Simulation summary

InCuO2 (P4mm); MACE-MPA-0 (machine-learned potential); average volume per atom 13 A^3/atom [measured: InCuO2 (R-3m): volume = 13.60 Å³/atom (diffraction)]
Zn4PbMgS6 (R3m); LDA; E_form -0.9 eV atom⁻¹
TeSe (P1), P1 order with 67% unlike pairs; GGA-PBEsol; mass density 6.177 g/cm3; avg. NN distance r_NN 2.620 angstrom; unit cell dimension a 4.177 angstrom; cell parameter along the b axis 6.898 angstrom; c-axis lattice parameter 6.914 angstrom
brunogeierite (GeFe2O4), at 12 GPa; GGA-PBE; average volume per atom 10 A^3/atom [measured: GeFe2O4 (Fd-3m) at ambient pressure: volume = 10.63 Å³/atom (diffraction)]
Zn2CdMgO4 (P3m1), at 4 GPa; mBJ; theoretical lowest direct band-gap energy E_dir 2.240 eV
antifluorite Na2S (Fm-3m), -1.6% biaxial strain in the (001) plane; HSE06@PBE; theoretical lowest direct band-gap energy E_dir 3.452 eV
B5P3As2 (R3m), -3% uniaxial strain along [0001]; PET-OMAD-S (machine-learned potential); total energy per atom referenced to zero strain 11.41 meV atom⁻¹; uniaxial stress σ (positive in tension) -10.08 GPa
HfSiC2 (R3m), at 3 GPa; GGA-PBE (remark: without LO-TO splitting); highest optical phonon frequency at Γ 783 cm⁻¹